ScAgSe2 in P3m1 by hybrid DFT (HSE06) => mass density 5.381 g/cm³, nearest-neighbor distance averaged over all atoms 2.641 angstrom, length of lattice vector a 3.955 angstrom, unit-cell parameter c 7.081 angstrom, average distance from the Se site to its first coordination shell 2.719 angstrom [lab value: ScAgSe2 (orthorhombic, AgErSe2 type, P212121): density 5.33 g/cm³ (X-ray density)]
HfMoS3Te in P3m1, at 2 GPa by HSE06+D3(BJ) => electronic density of states near the Fermi level (within about 0.2 eV) 0.508 states/eV per atom
MgOF in C2/m by SevenNet-0 (machine-learned potential) => V/N 10.1 Å^3/atom
ordered Sr0.5Ca0.5PbTe0.5Se1.5 in Pm by DFT (PBEsol) => K0 48 GPa
V3Co4Zn in R-3m, same cell size and shape as Ti3Co4Zn by DFT (PBEsol) => electronic density of states near the Fermi level (within about 0.2 eV) 0.812 states/eV per atom, DOS spin polarization near EF 76.15 %, largest local spin magnetic moment μ_spin 1.196 μB
ordered In0.75Al0.25P0.75Sb0.25 in Pmm2 by hybrid DFT (HSE06) (remark: without LO-TO splitting) => maximum zone-center phonon frequency (no LO-TO splitting) 395 cm⁻¹
Ta3Pb in Cmcm by hybrid DFT (HSE06) => electronic density of states near the Fermi level (within about 0.2 eV) 0.451 states/eV per atom
V3Ir5 in Amm2 by PET-OMat-S (machine-learned potential) => lowest Γ-point phonon frequency excluding acoustic modes (imaginary reported as negative) 87.33 cm⁻¹
KRbAgRhF6 in F-43m by DFT (r2SCAN) (remark: doubtful) => hole effective mass (harmonic mean over directions) 6.033 m₀
ordered Cd0.6Zn0.4Te in R3m by DFT (PBEsol) => electron effective mass 0.06 m₀
BaSeI in Immm by DFT (r2SCAN) => computed electronic band gap 2.43 eV
In4Si3GeO14 in Pm by DFT (r2SCAN) => V/N 12.0 Å^3/atom
B2PSb in R3m, +2% uniaxial strain along [11-20], other dimensions held by SevenNet-l3i5+D3(BJ) (machine-learned potential) (remark: without LO-TO splitting) => maximum zone-center phonon frequency (no LO-TO splitting) 706 cm⁻¹
Ba3Sr3S2Se4 in Cm by DFT (LDA) (remark: doubtful) => electron effective mass 0.39 m₀
Mg2Zn4Se5Te in P3m1 by PET-OMat-S (machine-learned potential) => V/N 25.8 Å^3/atom
TaMoN2 in Cmc21 by DFT (PBEsol) => mass density 12.29 g/cm³, nearest-neighbor distance averaged over all atoms 2.175 angstrom, length of lattice vector a 5.681 angstrom, b 5.776 angstrom, unit-cell parameter c 5.020 angstrom, Mo-site bond length averaged over the 6 nearest neighbours 2.197 angstrom
CaGa2Sb2O7 in R32 by HISS => computed minimum direct band gap 5.064 eV
magnesium orthogermanate in Cmc21, under 5 GPa pressure by DFT (r2SCAN) => length of lattice vector a 2.833 angstrom, b 9.485 angstrom, unit-cell parameter c 9.496 angstrom, mass density 4.822 g/cm³, nearest-neighbor distance averaged over all atoms 1.911 angstrom, Ge-site bond length averaged over the 6 nearest neighbours 1.907 angstrom [lab value: Mg2GeO4 (olivine, Pnma) at ambient pressure: density 4.029 g/cm³ (single crystal, 298 K)]
barium hexafluorosilicate in R-3 by DFT (PBEsol) => V/N 14.2 Å^3/atom [lab value: BaSiF6 (R-3m): volume 13.08 Å³/atom (diffraction)]
BaGaAlSe4 in P4/nbm by r²SCAN+rVV10 => hole effective mass (harmonic mean over directions) 0.642 m₀
Zr2Zn3Ge in Pmm2 by SevenNet-0 (machine-learned potential) => K0 108 GPa
Sn2Pb2SSe2Te in Pmm2 by DFT (r2SCAN) => highest Gamma-point phonon wavenumber of the calculated cell 203.4 cm⁻¹
In2AlGa3Sb6 in P1 by r²SCAN+D3(BJ) => hole effective mass (harmonic mean over directions) 0.069 m₀
KTlO in R-3m by r²SCAN+rVV10 => V/N 22.5 Å^3/atom [lab value: KTlO (C2/m): volume 23.41 Å³/atom (diffraction)]
Rb2AsOF5 in I4mm, -1% biaxial strain in the (110) plane by DFT (r2SCAN) => strain perpendicular to the (110) plane 1.009 %
CaAgAs in I4/mmm, same cell size and shape as CaLiAs by OFR2 => electronic density of states near the Fermi level (within about 0.2 eV) 0.435 states/eV per atom
TiIrPtAu in Pmmm by DFT (r2SCAN) => lowest Γ-point phonon frequency excluding acoustic modes (imaginary reported as negative) 78.32 cm⁻¹
ZrGaSe in P4/nmm by SCAN+rVV10 => computed electronic band gap 0.00 eV
GeSi5 in Imm2, under 2 GPa pressure by DFT (r2SCAN) => lowest Γ-point phonon frequency excluding acoustic modes (imaginary reported as negative) 122.7 cm⁻¹, average lattice thermal conductivity at 300 K 67.40 W/mK, isotropic average of the lattice thermal conductivity tensor at 300 K in the absence of isotopic disorder 74.55 W/mK
Rh2Ni3 in Immm by DFT (PBEsol) => longitudinal wave velocity of the polycrystalline aggregate 5.730 km/s, speed of sound (shear waves, polycrystal) 3.063 km/s, elastic-constant Debye temperature TD 448.4 K
ordered Ga0.75Al0.25P0.75Sb0.25 in R3m by GFN1-xTB (tight binding) => V/N 23.4 Å^3/atom
CaCu2SiSe4 in I-42m by DFT (PBEsol) => elastic tensor component C13 53.21 GPa, elastic tensor component C33 49.17 GPa, elastic tensor component C44 10.08 GPa, Poisson's ratio (Hill) 0.420, longitudinal wave velocity of the polycrystalline aggregate 3.827 km/s, speed of sound (shear waves, polycrystal) 1.422 km/s